First-principles data

crystal & space group & system & functional & remark & highest Γ-point phonon frequency [cm^-1] & observed \\
\hline
InGaAs2 & P3m1 & - & LDA & without LO-TO splitting & 252 & - \\
WPBr & - & two-dimensional (2D) nanosheet & PET-OMat-S (machine-learned potential) & without LO-TO splitting & 337 & - \\
MgS & P6_3mc, no. 186 & pressurized to 6 GPa & PBEsol & without LO-TO splitting & 455 & MgS (Fm-3m) at ambient pressure: highest zone-centre phonon = 240 cm⁻¹ (infrared spectroscopy) \\
Rh2Co4CuAl7 & Amm2, no. 38 & - & MACE-MPA-0 (machine-learned potential) & without LO-TO splitting & 352 & - \\
RuSi2 & Fm-3m & - & LDA & without LO-TO splitting & 268 & - \\
BSbO4 & I4_1/amd, no. 141 & - & SevenNet-0 (machine-learned potential) & without LO-TO splitting & 948 & - \\
TiV2NbO8 & C2/m & - & PET-OMat-S (machine-learned potential) & without LO-TO splitting & 713 & - \\
Sr2PbTiO6 & I4/m & - & PBEsol & without LO-TO splitting & 731 & - \\